Computed values

GaIn2AlO6 (R3) / DFT (PBE) / m_e*: 0.22 m_0
AlGaPAs (Pmm2), neutral interstitial arsenic, 32-atom cell / DFT-LDA / net μ_spin per cell: 0.926 μ_B / maximum local spin moment: 0.301 μ_B
normal spinel Al2MgO4, neutral magnesium vacancy defect, 28-atom cell / DFT (PBE) / net μ_spin per cell: 2 μ_B / maximum local spin moment: 0.369 μ_B
Cu2O (Pn-3m), H substituting for O, 1 in 8 / SevenNet-l3i5 (machine-learned potential) / ΔE_sub: 2.50 eV
Ga(010) (Cmce), 15.5 Å film / MS2 / work function: 4.57 eV; vs measured: Ga (Cmce): work function 4.36 eV
tetragonal CsO2 (I4/mmm), (100) surface, 6.7 Å film / PBE+D3 / specific surface energy: 0.31 J m-2
SnSi5C6 (P3m1), neutral interstitial carbon, 36-atom cell / DFT-LDA / net μ_spin per cell: 1.999 μ_B / maximum local spin moment: 0.697 μ_B
Al2O3(100) (Pbcn), 3.5 Å film / DFT (PBE) / avg. NN distance r_NN: 1.829 Å / vertical distance between the film's topmost and bottommost nuclei: 2.233 Å / shortest interatomic distance d_min: 1.817 Å
ZnMgO2(010) (C2/m), 7.6 Å film / DFT-LDA / theoretical E_g^dir: 0.680 eV; vs measured: ZnMgO2 (alloy, P63mc): band gap 4.5 eV (film)
HfO2 (P-3m1), 2D slab, 2 layers / r2SCAN meta-GGA / electron affinity χ: 2.99 eV; vs measured: HfO2 (phase not stated): electron affinity 2.7 eV
TiTa2C3(001) (Immm), 9.3 Å film / DFT (PBEsol) / specific surface energy: 4.04 J m-2
Al2In3P2As3(010) (Cm), 4.1 Å film / HSE06@PBE / electron affinity χ: 3.38 eV
AlYGaScN4 (Pm) / DFT (PBEsol) / polycrystalline shear modulus in the Voigt-Reuss-Hill approximation: 40.48 GPa / aggregate Young's modulus Y (VRH): 111.3 GPa / frequency of the highest optical mode at Γ in the computed cell: 751.5 cm-1 / energy of mixing ΔE_mix (reference states: ScGaAl2N4 and ScGaY2N4, both in space group Pm): 10.84 meV atom⁻¹ / Voigt-Reuss-Hill Poisson ratio ν_VRH: 0.375 / isotropic aggregate V_P: 6.687 km s⁻¹
NbTa3O10 (Pm), substitutional nitrogen on the oxygen site (site 8 of 10), 10% N / r²SCANh (remark: doubtful) / theoretical width of the largest electronic gap close to E_F: 1.288 eV / net μ_spin per cell: 1 μ_B / maximum local spin moment: 0.571 μ_B
TiVS2, (010) film, about 12 Å thick (on the ordered crystal's own axes), with Zr for the outermost Ti / rVV10 / work function: 3.61 eV
FeNbO4 (Cmmm), (100) surface, 6.5 Å film / DFT (PBEsol) (remark: not the ground state) / work function: 5.93 eV
C15 ZrV2 (Fd-3m), Cr substituting for V, 1 in 16 / PET-OMat-S (machine-learned potential) / ΔE_sub: -0.20 eV
Co2IrTa (P4/mmm), neutral cobalt on the tantalum site, 32-atom cell, from the pure elements / SevenNet-0 (machine-learned potential) / defect formation enthalpy ΔH_f: 1.93 eV
ZrSiC2 (P63mc) / PET-OMAD-S (machine-learned potential) (remark: without LO-TO splitting) / highest optical phonon frequency at Γ: 781 cm-1
HfMg2GeO6 (Cm) / DFT (PBE) / volume per atom: 11.5 Å³/atom
AlYO3 (R-3c) / HSE06@PBE / theoretical E_g^dir: 7.032 eV
ordered chalcopyrite SnZnP2(110), 6.0 Å film / DFT (PBE) / specific surface energy: 0.76 J m-2
NaH (Fm-3m) / PET-OMAD-S (machine-learned potential) / bulk modulus B_0: 22 GPa; vs measured: bulk modulus 19 GPa (NaCl)
CdZn3Be2Te6 (P1) / DFT (PBEsol) / volume per atom: 26.7 Å³/atom
Hf2Te3S3, substitutional zirconium on the hafnium site (10-fold site) in a sheet, under +1% of biaxial strain in its plane, 25% Zr / DFT (PBE) / work function: 4.72 eV
MoN (P63/mmc), (11-20) surface, 5.6 Å film / r2SCAN meta-GGA / work function: 4.19 eV; vs measured: MoN (phase not stated): work function 5.33 eV (capacitor top electrode material)
TaW2N3 (P-6m2), neutral H interstitial, 24-atom cell, from the pure elements / TPSS (remark: doubtful: it includes the strain energy of another functional's geometry) / defect formation enthalpy ΔH_f: 1.64 eV
SiO2, (001) film, about 7 Å thick, with Se for the outermost O / HSE06@PBE / electron affinity χ: 3.64 eV
PtSnSe4 (P2/m), 2D slab, 1 layer / rev-vdW-DF2 (remark: doubtful: it includes the strain energy of another functional's geometry) / ΔE_f: -0.25 eV atom⁻¹
Ga3P3H2 (R3m) / r²SCAN+D3(BJ) / harmonic average of the effective mass of holes over crystal directions: 0.333 m_0
Au2PbP2 (Cmcm) / DFT (PBE) / unit cell dimension a: 3.309 Å / unit-cell edge length b: 11.54 Å / c: 11.33 Å; vs measured: a = 3.236, b = 11.371, c = 11.218 Å (diffraction, on the paper's own axes)
Ba2SrNb3O9 (P-3m1) / MACE-MPA-0 (machine-learned potential) / polycrystalline shear wave velocity: 3.413 km s⁻¹ / θ_D^el: 470.6 K